Simulation summary

cubic sodium aluminate (NaAlO2) [Fd-3m] by PET-MAD-S 1.6 (machine-learned potential) => volume 15.7 Å³/atom
tetragonal ScCo4Al8 [I4/mmm], under biaxial strain of -0.8% in the (110) plane by DFT (PBEsol) => volume 13.4 Å³/atom
rhombohedral AuInSbCl [R3m], at p = 1.5 GPa by DFT (PBE) => volume 27.0 Å³/atom
orthorhombic iron monoboride (FeB) [Cmcm] by DFT (PBEsol) => volume 7.8 Å³/atom [expt.: FeB (Pnma): volume = 8.23 Å³/atom (300 K, diffraction)]